DFT results

Calculations on Cd₅ZnS₄Se₂ [Cm] with HSE06 yield a calculated widest DOS gap near the Fermi level EF of 1.942 eV and a calculated occupied-unoccupied gap of 1.942 eV.

Calculations on antimony at the germanium position (9-fold site) in Y₅Ge₆ [Cmmm] (1 in 18) with r2SCAN yield a density of states within about 0.4 eV of the Fermi energy of 0.412 states/eV per atom.

Calculations on the (010) surface of Mg2CdO3 [Cc] (15.1 Å film) with HISS (remark: doubtful: it includes the strain energy of another functional's geometry) yield a surface energy of 1.20 J/m2.

Calculations on a neutral Ga vacancy (7-fold site) in Ni3Ga7 [Im-3m] (40-atom cell) with HSE06 yield a density of states within about 0.4 eV of the Fermi energy of 0.238 states/eV per atom.

With r2SCAN, we obtain for a film with its surfaces parallel to the (001) planes of BaSnBi₂ (about 9 Å thick (on the ordered crystal's own axes)) a density of states within about 0.2 eV of the Fermi energy of 0.254 states/eV per atom.

Calculations on magnesium at the indium position in barium indate [C2/m] (1 in 8) with PBEsol yield a total spin magnetic moment of the cell of 0.976 μB and a highest spin magnetic moment among all atomic sites of 0.388 μB.

With r2SCAN, we obtain for ScPt₂Si(010) [Cmcm] (14.6 Å film) a mean nearest-neighbour distance of 2.516 angstrom, a z_max − z_min of the slab's atomic positions of 13.36 angstrom and a shortest interatomic distance of 2.388 angstrom.

Calculations on the (100) surface of SrZn2Ge2 [P4/nmm] (6.5 Å film) with r2SCAN (remark: doubtful) yield a density of states within about 0.2 eV of the Fermi energy of 0.414 states/eV per atom.

With HSE12s, we obtain for InSnBi(112̄0) [P3m1] (5.1 Å film) a calculated VBM–CBM gap of 0.00 eV.

Calculations on Ba₃FeRuO₈ [R3m] with PBEsol+DMFT yield a calculated VBM–CBM gap of 0.00 eV.

With r2SCAN, we obtain for a neutral phosphorus-on-arsenic antisite (next to 2 Al and 2 In) in In₅AlP₄As₂ [Pm] (24-atom cell, from the pure elements) an energy of formation of -0.03 eV.

With MACE-MPA-0 (machine-learned potential), we obtain for Ga2Ge2O7 [P21/c] an average volume per atom of 12.4 A^3/atom.

Calculations on Ba₂GaSe [P2₁/m] with HSE06 yield a calculated VBM–CBM gap of 0.00 eV.

With r2SCAN, we obtain for Ag₄SnSe₅(001) [I4/m] (10.9 Å film) a workfunction of 4.96 eV.

With PBEsol, we obtain for platinum at the palladium position in ScPd₂Zn₃ [P6/mmm] (25% Pt) a density of states within about 0.4 eV of the Fermi energy of 0.531 states/eV per atom.

Calculations on Mg₃Y₃Pt₂Al [P6̄2m] with PET-OMAD-S (machine-learned potential) (remark: without LO-TO splitting) yield a highest phonon wavenumber at q = 0 (without LO–TO splitting) of 322 cm⁻¹.

Calculations on the (100) surface of Cu5Sn [Cmmm] (5.7 Å film) with r2SCAN+SOC yield a workfunction of 4.63 eV.

Calculations on CsK₂Br₃ [Immm] with LDA yield a calculated widest DOS gap near the Fermi level EF of 4.156 eV and a calculated occupied-unoccupied gap of 4.156 eV.

With PBEsol, we obtain for FrNaH₂(100) [P4/nmm] (4.5 Å film) an EA of 0.89 eV.

Calculations on Cd₄HgS₂Te₂Se [Cm] with r2SCAN yield an average volume per atom of 29.9 A^3/atom.

With HSE06, we obtain for gallium at the silicon position (site 9 of 11) in Ge₄Si₁₁C [Pm] (1 in 22) a density of states within about 0.4 eV of the Fermi energy of 0.100 states/eV per atom.

With r2SCAN, we obtain for magnesium at the niobium position in A15 triniobium aluminide (1 in 24) a lattice parameter a of 5.192 angstrom, an average of the 14 shortest interatomic distances from the doping site of 3.062 angstrom and a volumetric strain based on volume per atom of 0.513 %.

Calculations on K4PtP2 [R-3m] with AM05 (remark: doubtful: a missing or small moment may come from starting with too little spin, or none) yield a density of states within about 0.4 eV of the Fermi energy of 0.658 states/eV per atom.

Calculations on Cd substituting for W in wolframite-type MgWO4 [P2/c] (1 in 4) with r2SCAN-L yield a calculated widest DOS gap near the Fermi level EF of 2.540 eV and a calculated occupied-unoccupied gap of 0.202 eV. In experiments on undoped MgWO4 (wolframite, monoclinic, P2/c), the band gap is 4.06 eV.